{"formula": "CSi5", "sg": "Imm2", "case": "under 3 GPa pressure", "xc": "r²SCAN", "volume per atom [Å3/atom]": 15.9}
{"formula": "Mg2CdZn2O5", "sg": "I-4m2", "xc": "HSE", "volume per atom [Å3/atom]": 12.7}
{"formula": "I2Na6OS", "sg": "Fm-3m", "xc": "PBEsol+D3(BJ)", "volume per atom [Å3/atom]": 22.7}
{"formula": "O4PbZn2", "sg": "Cmmm", "xc": "r²SCAN", "volume per atom [Å3/atom]": 12.6}
{"formula": "Ba2ClGaO3", "sg": "P4/nmm", "xc": "r²SCAN", "volume per atom [Å3/atom]": 17.8}
{"formula": "rhombohedral perovskite GaLaO3", "case": "(0001) plane strained biaxially by +3.6%", "experimental value": "unstrained GaLaO3 (R-3c): volume = 11.91 Å³/atom (diffraction)", "xc": "AM05", "volume per atom [Å3/atom]": 12.3}
{"formula": "IrRhSnZn", "sg": "F-43m", "xc": "HSE", "volume per atom [Å3/atom]": 15.0}
{"formula": "BaSr3Ni4Si4", "sg": "I4mm", "xc": "GGA-PBEsol", "volume per atom [Å3/atom]": 23.2}
{"formula": "AlAsGaSb", "sg": "P3m1", "case": "under 8 GPa pressure", "xc": "MS2", "volume per atom [Å3/atom]": 23.3}
{"formula": "MgO", "sg": "F-43m", "experimental value": "MgO (Fm-3m): volume = 9.34 Å³/atom (296 K, diffraction)", "xc": "PET-OMAD-S (machine-learned potential)", "volume per atom [Å3/atom]": 12.0}
{"formula": "Na2YSbO4", "sg": "P2/m", "xc": "vdW-DF2", "volume per atom [Å3/atom]": 14.9}
{"formula": "Ag2Cu", "sg": "P4/nmm", "xc": "HSEsol", "volume per atom [Å3/atom]": 15.1}
{"formula": "half-Heusler LiZnAs", "sg": "F-43m", "xc": "rVV10", "volume per atom [Å3/atom]": 18.1}
{"formula": "Mg3ZnSe2Te2", "sg": "R3m", "xc": "PET-OMat-S+D3(BJ) (machine-learned potential)", "volume per atom [Å3/atom]": 28.2}
{"formula": "Hf3InN4", "sg": "Pm-3m", "xc": "PET-OMAD-S (machine-learned potential)", "volume per atom [Å3/atom]": 11.8}
{"formula": "CN2Ni", "sg": "R-3m", "case": "(0001) plane strained biaxially by -1.5%", "experimental value": "unstrained CN2Ni (P63/mmc): volume = 9.98 Å³/atom (293 K, diffraction)", "xc": "MACE-MPA-0 (machine-learned potential)", "volume per atom [Å3/atom]": 9.4}